Computed values

At the HSE06 level, Cs$_{3}$ClBr$_{2}$ in P$\bar{3}$m1, #164 shows a calculated minimum direct energy gap of 5.535 eV.

At the HSE06 level, a (110) slab of Cs$_{2}$NaScH$_{6}$ in Fm$\bar{3}$m, #225 (thickness t = 9.4 Å) shows a calculated minimum direct energy gap of 3.978 eV.

According to HSE06, a (100) slab of thallium hexafluoroantimonate in C2/m, #12 (thickness t = 7.6 Å) has a calculated minimum direct energy gap of 5.938 eV.

At the HISS level, a (001) slab of MgAl$_{2}$GeO$_{6}$ in C2/c, #15 (thickness t = 10.0 Å) shows a calculated minimum direct energy gap of 5.416 eV.

At the LDA level, a two-dimensional structure of Cu$_{2}$CrSe$_{4}$ in P$\bar{4}$2m, #111 (2-layer-thick film) (remark: doubtful: the gap is so narrow that the bands may be crossed or inverted) shows a calculated minimum direct energy gap of 0.319 eV.

According to HSE06, CaBi$_{2}$O$_{4}$ in C2/m, #12 has a calculated minimum direct energy gap of 3.198 eV.

At the r2SCAN+rVV10 level, a (010) slab of BeGeN$_{2}$ in Pna2$_{1}$, #33 (thickness t = 5.9 Å) shows a calculated minimum direct energy gap of 2.836 eV. Experimentally, bulk BeGeN2 (Pmc21) has a band gap of 4.9 eV (powder, diffuse reflectance).

At the HISS level, K3H2F in Immm shows a calculated minimum direct energy gap of 5.654 eV.

According to PBEsol, a (010) slab of Cd$_{2}$Zn$_{3}$S$_{5}$ in Cm, #8 (thickness t = 7.8 Å) has a calculated minimum direct energy gap of 2.065 eV.

At the HISS level, a (100) slab of HPN$_{2}$ in P2$_{1}$2$_{1}$2$_{1}$, #19 (thickness t = 9.3 Å) shows a calculated minimum direct energy gap of 4.008 eV.

According to optB88-vdW, a (111) slab of ceria (cerium dioxide) (thickness t = 12.5 Å) has a calculated minimum direct energy gap of 1.302 eV. Experimentally, bulk CeO2 (fluorite, Fm-3m) has a smallest direct gap of 3.37 eV (powder, diffuse reflectance).

According to v2-sregTM, a (100) slab of Si$_{4}$C$_{3}$Ge in Pmn2$_{1}$, #31 (thickness t = 8.0 Å) has a calculated minimum direct energy gap of 0.631 eV.

According to HISS, a (010) slab of In$_{4}$AlP$_{2}$Sb$_{3}$ in Cm, #8 (thickness t = 8.7 Å) has a calculated minimum direct energy gap of 1.751 eV.

According to HSE06, the (100) surface of BaMgAsH in P4/nmm (11.0 Å film) has a calculated minimum direct energy gap of 2.033 eV.

According to r2SCAN+D3(BJ)-ATM, a (110) slab of Bi$_{3}$InSe$_{6}$ in Cmc2$_{1}$, #36 (thickness t = 8.9 Å) has a calculated minimum direct energy gap of 1.644 eV.

According to HSE06, BaAuBiSe$_{3}$ in P2$_{1}$/m, #11 (remark: doubtful: the cell's symmetry or starting geometry may have kept it from a lower structure) has a calculated minimum direct energy gap of 1.421 eV.